Simulation summary

- skutterudite cobalt triarsenide in Im-3: BEEF-vdW bulk modulus B 102 GPa [lab value: bulk modulus 101 GPa (skutterudite)]
- Fe2Ge3 in P-4c2: rev-vdW-DF2 spin moment of iron 0.00 Bohr magnetons
- calcite-type iron carbonate: MS2 total magnetic moment per atom 0.00 μB per atom
- NaCl-type ytterbium phosphide: vdW-DF-cx total magnetic moment per atom 0.00 μB per atom
- KAl3(SO4)2(OH)6 in R-3m: r²SCAN calculated smallest direct band-gap energy Eg,dir 7.06 eV
- chalcopyrite manganese germanium diarsenide: SCAN E_f -0.14 eV/atom
- rock-salt europium telluride in Fm-3m: RPBE calculated VBM–CBM gap 0.00 eV [lab value: band gap 2.0 eV (4f-5d, optical spectroscopy)]
- alpha-manganese molybdate: HSE06 (remark: in its own antiferromagnetic order) total magnetic moment per atom 0.00 μB per atom
- MoSi2-type OsAl2: vdW-DF-cx V/N 13.9 Å³ per atom
- tetragonal TbPO4 (terbium phosphate) in I41/amd: HSE06+D3 (remark: without LO-TO splitting) highest Γ-point phonon frequency 1089 cm^-1 [lab value: highest zone-centre phonon 1049 cm⁻¹ (zircon, single crystal, 298 K, highest Raman-active mode, B1g internal; 11 of 12 expected Raman modes observed, polarized Raman)]
- tetragonal Cu2ZnSnSe4 (CZTSe) in I-42m: B3LYP calculated VBM–CBM gap 0.78 eV [lab value: Cu2ZnSnSe4 (I-4): band gap 1.04 eV]
- hexagonal perovskite Ba5Nb4O15: PBE E_f -2.93 eV/atom
- monoclinic Sm2O3 (samarium oxide) in C2/m: PBE (remark: 4f levels left out) calculated VBM–CBM gap 3.76 eV [lab value: Sm2O3 (B-form, C2/m): optical gap 5.04 eV (film, 298 K, UV absorption edge)]
- scheelite-type SrMoO4 in I41/a: r2SCANh V/N 14.5 Å³ per atom [lab value: volume 14.71 Å³/atom (diffraction)]
- BaFe12O19 in P63/mmc: revPBE+D3 (remark: D3 may have made this false) unit-cell edge length a 5.862 Å, cell length c 23.149 Å [lab value: a = 5.88, c = 23.2 Å (magnetoplumbite, M-type)]
- rhombohedral chromium tribromide: PBE+D3 (remark: D3 may have made this false) unit-cell edge length a 6.305 Å, cell length c 18.200 Å [lab value: a = 6.302, c = 18.332 Å (rhombohedral BiI3 type, 300 K, hexagonal setting, powder diffraction)]
- MnPt in P4/mmm: rev-vdW-DF2 unit-cell edge length a 2.786 Å, cell length c 3.694 Å [lab value: a = 2.726, c = 3.712 Å (diffraction)]
- beta-lithium gallate: PBE V/N 11.2 Å³ per atom [lab value: volume 10.75 Å³/atom (diffraction)]
- NaFeO2 in Pna21: LAK V/N 13.6 Å³ per atom [lab value: volume 13.60 Å³/atom (diffraction)]
- rhombohedral perovskite lanthanum aluminate: B3LYP calculated smallest direct band-gap energy Eg,dir 6.00 eV [lab value: band gap 5.6 eV (single crystal, optical measurement)]
- cubic cadmium fluoride, structure relaxed at the r²SCAN level: AFQMC, under hydrostatic pressure (remark: in a supercell of 6 atoms, carried to the infinite crystal by the RPA) bulk modulus B 119 GPa [lab value: bulk modulus 105.4 GPa (fluorite, 295 K, adiabatic, ultrasonic pulse)]
- Ba3MgTa2O9 in P-3m1: r²SCAN V/N 13.7 Å³ per atom [lab value: volume 13.65 Å³/atom (diffraction)]
- hexagonal WB4 (tungsten tetraboride) in P63/mmc: r2SCAN+rVV10 C33 1025 GPa, C44 178 GPa, C66 233 GPa
- pyrochlore yttrium dititanate: PBEsol (remark: the highest of several) longitudinal-optical (LO) phonon frequency at the Brillouin zone center 716 cm^-1